In experiments on TiGe2 (Fddd), a = 8.618, b = 5.037, c = 8.796 Å (powder XRD, on the paper's own axes) and the density is 6.69 g/cm³ (TiSi2 type, X-ray). According to r2SCAN, C54 TiGe2 (Fddd) has an a-axis lattice constant of 5.044 angstrom, a b lattice parameter of 8.623 angstrom, a c of 8.737 angstrom, a theoretical density of 6.752 g cm⁻³, a mean nearest-neighbour distance of 2.618 angstrom and a mean interatomic distance between titanium and its 10 nearest neighbouring atoms of 2.783 angstrom.
At the PBEsol level, tetragonal LaScAl2O6 (P4/mmm) (2:2 superlattice) shows a heat of formation of -3.21 eV/atom.
At the HSE06 level, RbScSeS (Pm) (1 + 1 superlattice) shows a theoretical density of 3.856 g cm⁻³, a mean nearest-neighbour distance of 2.826 angstrom, an a-axis lattice constant of 6.791 angstrom, a b lattice parameter of 3.921 angstrom, a c of 8.129 angstrom and an angle between the a and c axes of the conventional cell of 106.1 °.
According to PBEsol, rhombohedral AgInSeS (R-3m) (2:2 superlattice) has a calculated VBM–CBM gap of 0.00 eV.